DFT results

Within HSE06+D3(BJ), 6R-TaSe2 (R3m) (-0.5% (0001) biaxial strain) is found to have a calculated band gap of 0.00 eV. In experiments on unstrained TaSe2 (P63/mmc), the band gap is 0 eV (a metal, no gap). Cs2 F6 K1 Rh1 (Fm-3m) was studied in PBEsol, where its volume equals 18.3 Å³/atom. Within r2SCAN, InGa5B2As8 (R3m) is found to have a calculated band gap of 0.00 eV. MnP-type NiGe (-1.5% [001] uniaxial strain) was studied in PET-OMAD-S (machine-learned potential), where its volume equals 13.0 Å³/atom. When unstrained NiGe (Pnma) is measured, the volume is 13.40 Å³/atom (diffraction). Within PBEsol+DMFT, Ba1 Mo1 O6 P1 (P312) is found to have a calculated band gap of 0.63 eV. Within optPBE-vdW, Bi1 Co1 Cu1 (F-43m) is found to have a volume of 19.5 Å³/atom. TiZr3SSe7 (P3m1) was studied in HSE06+D3(BJ), where its calculated smallest direct gap equals 0.897 eV. hexagonal Mg2Ni (P6222) (+1.5% shear strain between [11-20] and [1-100]) was studied in optB88-vdW, where its density of states within about 0.4 eV of the Fermi level equals 0.492 states/eV per atom.